Computed values

At the LDA level, PtZnAl<sub>4</sub> (I422) (+1.6% [001] uniaxial strain) shows a volume of 15.6 Å³/atom. According to LAK, BaSrPt<sub>10</sub> (P6/mmm) has a volume of 20.0 Å³/atom. According to PBE, rhombohedral BaTiO3 (R3m) (+1.5% biaxial strain in the (0001) plane) has a volume of 14.1 Å³/atom. In experiments on unstrained BaTiO3 (R3m), the volume is 12.83 Å³/atom (diffraction). At the PET-OMAD-S (machine-learned potential) level, In2Ga2Sb3P (R3m) (+3% uniaxial strain along [11-20]) shows a volume of 29.5 Å³/atom. According to PBE, Lu<sub>2</sub>FeGe<sub>3</sub> (P6<sub>3</sub>/mmc) has a volume of 18.8 Å³/atom. At the EAM (force field) level, CoCuAl (F-43m) shows a volume of 15.3 Å³/atom. At the vdW-DF-cx level, HfW<sub>3</sub>C<sub>2</sub> (P6<sub>3</sub>/mmc) (biaxially strained by +1% in the (0001) plane) shows a volume of 13.4 Å³/atom. According to PBE, rock-salt GaN (Fm-3m) has a volume of 9.8 Å³/atom. Experimentally, GaN (P63mc) has a volume of 11.52 Å³/atom (diffraction). At the PBE level, Co<sub>5</sub>Ga<sub>3</sub>GeSi (Cmcm) shows a volume of 12.7 Å³/atom. At the PBE+U level, Cu4V3MnO8 (R-3m) shows a volume of 10.5 Å³/atom. According to PBEsol, WMo2Si6 (C222) (-1.6% uniaxial strain along [010]) has a volume of 13.2 Å³/atom. According to PET-OMat-S (machine-learned potential), Al<sub>4</sub>PAs<sub>3</sub> (I-42m) has a volume of 22.8 Å³/atom. At the PET-OMat-S (machine-learned potential) level, Sr<sub>6</sub>N<sub>2</sub>PSb (P4/mmm) shows a volume of 27.4 Å³/atom. According to PBE+U, Li<sub>2</sub>MgCr<sub>3</sub>O<sub>8</sub> (R-3m) has a volume of 10.4 Å³/atom. According to SevenNet-0 (machine-learned potential), TiIr<sub>3</sub>O<sub>8</sub> (P2/m) (+2% [001] uniaxial strain) has a volume of 11.0 Å³/atom. According to LDA, NbTi3Si4 (Pmmm) has a volume of 14.2 Å³/atom. At the PBE level, IrCo<sub>2</sub>Ni (P3m1) shows a volume of 12.1 Å³/atom. At the GFN1-xTB (tight binding) level, rock-salt AgBr (under 3 GPa) shows a volume of 23.9 Å³/atom. When AgBr (Fm-3m) at ambient pressure is measured, the volume is 24.04 Å³/atom (diffraction). At the PBE+SOC level, In<sub>2</sub>O (Pn-3m) shows a volume of 22.6 Å³/atom. According to PBE, CaPbHfTiO<sub>6</sub> (I-4) (biaxially strained by -1% in the (110) plane) has a volume of 12.7 Å³/atom. According to PBE, Cr<sub>5</sub>MnSb<sub>3</sub> (Imm2) has a volume of 17.6 Å³/atom. According to PBE, LaTaO<sub>4</sub> (P-4m2) has a volume of 12.8 Å³/atom. As measured, LaTaO4 (Cmc21) has a volume of 13.61 Å³/atom (diffraction). At the PET-MAD-S 1.6+D3(BJ) (machine-learned potential) level, CaMgF2I2 (R-3m) shows a volume of 31.8 Å³/atom. At the PBEsol level, InSbPAs (Pmm2) shows a volume of 22.3 Å³/atom.